Simulation summary

Compound; Symmetry; Case; Method; Remark; Result; lab value
MgHfZrAg; P4mm; -; r²SCAN+SOC; -; "density of states within about 0.2 eV of the Fermi level 0.399 states/eV per atom; mean Fermi velocity 4.893 10⁵ m/s"; -
CuBOSe; Cc; at 6 GPa; DFT (PBEsol); -; "longest distance from B to its first shell of neighbours 1.408 Å; change in volume -6.987 %"; -
Sn₄SiGe₅; Imm2; -3% biaxial strain in the (010) plane; vdW-DF3-opt1; -; density of states within about 0.2 eV of the Fermi level 0.100 states/eV per atom; -
BaAu2P2; I4/mmm; -; TM; -; density of states within about 0.2 eV of the Fermi level 0.222 states/eV per atom; -
CdHg₃STe₃; Amm2; +1.6% biaxial strain in the (001) plane; r2SCAN meta-GGA; -; "energy relative to the unstrained cell 1.794 meV/atom; mean in-plane stress, positive in tension 0.529 GPa"; -
MgHfIrAl; F-43m; -; HSE06 hybrid DFT; -; formation energy -0.61 eV/atom; -
Ti₂Au₂C; R3̄m; -; DFT (PBEsol); -; "resistivity times mean free path, ρλ (in the basal plane) 25.59 10⁻¹⁶ Ω m²; resistivity times mean free path, ρλ (along c) 21.85 10⁻¹⁶ Ω m²; Poisson's ratio (Hill average) 0.325; longitudinal speed of sound in a polycrystal 4.699 km/s; transverse speed of sound in a polycrystal 2.393 km/s; elastic Debye temperature 329.1 K"; -
In₄GaP₄As; Imm2; -; r2SCAN meta-GGA; -; calculated band gap 0.88 eV; -
MgPdF₆; Fm3̄m; -; DFT (PBEsol); -; "shear modulus (Hill average) 34.47 GPa; Young's modulus (Hill average) 90.33 GPa; elastic constant C11 185.4 GPa; elastic constant C12 26.39 GPa; elastic constant C44 18.15 GPa"; -
MoSbBi; I4/mmm; +1.5% biaxial strain in the (001) plane, other dimensions held; HSE06+D3(BJ); -; calculated band gap 0.00 eV; -
NbC; Amm2; -; r²SCAN+SOC; -; volume 11.6 Å³/atom; NbC (Fm-3m): volume = 11.16 Å³/atom (diffraction)
Ti₂WRh; P4/mmm; -; HSE06 hybrid DFT; -; formation energy -0.54 eV/atom; -
CdHgSTe; Pmm2; +1.6% biaxial strain in the (001) plane; GAM; -; "energy relative to the unstrained cell 1.645 meV/atom; mean in-plane stress, positive in tension 0.593 GPa"; -
Pb4ZnS5; I4; -; r2SCAN meta-GGA; -; volume 25.0 Å³/atom; -
Cu2Ga2Se3S; C2; at 4 GPa; PET-OMat-S+D3(BJ) (machine-learned potential); -; volume 19.8 Å³/atom; -
Zn₇S₃Te₄; Imm2; -; HSE06 hybrid DFT; without LO-TO splitting; highest zone-center phonon 320 cm-1; -
ZrVAl₂; I4/mmm; -; PET-MAD-S 1.6 (machine-learned potential); -; "shear modulus (Hill average) 35.20 GPa; Young's modulus (Hill average) 96.48 GPa; elastic constant C11 142.9 GPa; elastic constant C12 137.0 GPa; elastic constant C13 89.36 GPa; elastic constant C33 198.4 GPa"; -
Al₃PO₇; R3m; -; HSE06+BSE; -; "binding energy of the lowest direct exciton 0.813 eV; refractive index at 589 nm with excitons 1.690"; -
chalcopyrite AgInS2; I-42d; -; HSE06 hybrid DFT; -; volume 24.8 Å³/atom; volume = 24.16 Å³/atom (diffraction)
Ca₄GeAs; P4/mmm; -; HSE06 hybrid DFT; -; density of states within about 0.2 eV of the Fermi level 0.369 states/eV per atom; -
AgCu₆Si; P6̄m2; -; PET-MAD-S 1.6 (machine-learned potential); -; "shear modulus (Hill average) 48.07 GPa; Young's modulus (Hill average) 128.8 GPa; elastic constant C11 198.9 GPa; elastic constant C12 108.0 GPa; elastic constant C13 88.68 GPa; elastic constant C33 237.0 GPa"; -
Sc₃Y₂N₅; I4/mmm; -; PET-OMAD-S (machine-learned potential); -; bulk modulus 180 GPa; -
Ga3N2P; I-4m2; -; PET-OMAD-S (machine-learned potential); -; volume 13.9 Å³/atom; -
Cd₂Pb₂AsP₂Sb; C2; -; r2SCAN meta-GGA; without LO-TO splitting; highest zone-center phonon 280 cm-1; -
wurtzite CdTe; P63mc; +1.5% shear strain between [11-20] and [1-100]; bond-order (force field); -; lowest optical phonon at the zone centre (negative if imaginary) 46.19 cm⁻¹; -
RbAsCl₃F; P1; -4.5% biaxial strain in the (001) plane, other dimensions held; DFT (PBEsol); -; "energy relative to the unstrained cell 9.522 meV/atom; mean in-plane stress, positive in tension -1.304 GPa"; -
MgZr₃N; Pmmm; at 12 GPa; MACE-MPA-0 (machine-learned potential); -; lowest optical phonon at the zone centre (negative if imaginary) 116.9 cm⁻¹; -
GaAl3As3Sb; Pmm2; -; r2SCAN meta-GGA; -; electron effective mass 0.17 m_e; -
In₂Ga₂PAs₃; R3m; at 1 GPa; DFT (PBEsol); -; volume 24.3 Å³/atom; -
L12 PdCu₃; -; -; r2SCAN meta-GGA; without LO-TO splitting; highest zone-center phonon 243 cm-1; -
ScAg5; P-62m; -; DFT (PBEsol); -; bulk modulus 110 GPa; -
Pb₅SeTe₄; C2/m; +2% biaxial strain in the (010) plane; r2SCAN meta-GGA; -; volume 34.6 Å³/atom; -